Simulation summary

RPBE run on CsGeB3O7 (Pna21) finished: unit cell dimension a = 9.841 Å, unit-cell edge length b = 10.764 Å, lattice parameter c = 7.159 Å [experiment: a = 9.542, b = 9.823, c = 7.009 Å (293 K, diffraction, on the paper's own axes)]
vdW-DF2 run on CaAlSiN3 (CASN) (Cc) finished: unit cell dimension a = 9.977 Å, unit-cell edge length b = 5.739 Å, lattice parameter c = 5.125 Å, unit-cell angle β = 90.08 degrees
BEEF-vdW run on Pb3BiV3O12 (Cc) finished: unit cell dimension a = 11.060 Å, unit-cell edge length b = 15.653 Å, lattice parameter c = 9.556 Å, unit-cell angle β = 125.32 degrees
rVV10 run on Yb (Fm-3m) finished: unit cell dimension a = 5.107 Å [experiment: a = 5.46 Å (fcc, 298 K)]
r2SCAN+D4 run on Lu5Ge3 (P63/mcm) finished: unit cell dimension a = 8.226 Å, lattice parameter c = 6.170 Å [experiment: a = 8.24, c = 6.17 Å (hexagonal)]
RPBE run on ordered Ba0.6Sr0.4TiO3 (C2/m) finished: unit cell dimension a = 17.056 Å, unit-cell edge length b = 5.690 Å, lattice parameter c = 6.970 Å, unit-cell angle β = 105.80 degrees
B3LYP run on B1 zirconium mononitride finished: unit cell dimension a = 4.609 Å [experiment: a = 4.578 Å (fcc)]
r2SCAN+D3 run on TiB (Pnma) finished: unit cell dimension a = 6.069 Å, unit-cell edge length b = 3.033 Å, lattice parameter c = 4.531 Å [experiment: a = 6.14, c = 4.57 Å (polycrystal, Debye-Scherrer X-ray powder diffraction, on the paper's own axes)]
PBE+D3 run on Co2Si (dicobalt silicide) (Pnma) finished: unit cell dimension a = 4.813 Å, unit-cell edge length b = 3.674 Å, lattice parameter c = 6.977 Å [experiment: a = 4.918, b = 3.738, c = 7.109 Å (diffraction, on the paper's own axes)]
revTPSS run on Ca3Cr2Si3O12 (Ia-3d) finished: unit cell dimension a = 12.035 Å [experiment: a = 11.97 Å (uvarovite)]
PBE0 run on antifluorite disodium oxide finished: unit cell dimension a = 5.505 Å [experiment: a = 5.56 Å (fcc, 298 K)]
r2SCAN0 run on monoclinic lanthanum dititanate finished: unit cell dimension a = 7.746 Å, unit-cell edge length b = 5.533 Å, lattice parameter c = 13.007 Å, unit-cell angle β = 98.58 degrees [experiment: a = 7.809, b = 5.546, c = 13.014 Å (powder diffraction, on the paper's own axes)]
revPBE run on BaMn2P2 (I4/mmm) finished: unit cell dimension a = 4.001 Å, lattice parameter c = 13.002 Å [experiment: a = 4.038, c = 13.065 Å (ThCr2Si2-type tetragonal, 300 K, powder XRD)]
LAK run on Ca2MgSi2O7 (dicalcium magnesium disilicate) (P-421m) finished: unit cell dimension a = 7.835 Å, lattice parameter c = 4.994 Å [experiment: a = 7.843, c = 5.01 Å (akermanite (melilite type))]
OFR2 run on dimorphite (tetraarsenic trisulfide) (Pnma) finished: unit cell dimension a = 9.197 Å, unit-cell edge length b = 7.956 Å, lattice parameter c = 10.249 Å [experiment: a = 11.21, b = 9.9, c = 6.58 Å (diffraction, on the paper's own axes)]
rVV10 run on defect chalcopyrite cadmium indium telluride (I-4) finished: unit cell dimension a = 6.364 Å, lattice parameter c = 12.703 Å [experiment: a = 6.192, c = 12.38 Å (tetragonal)]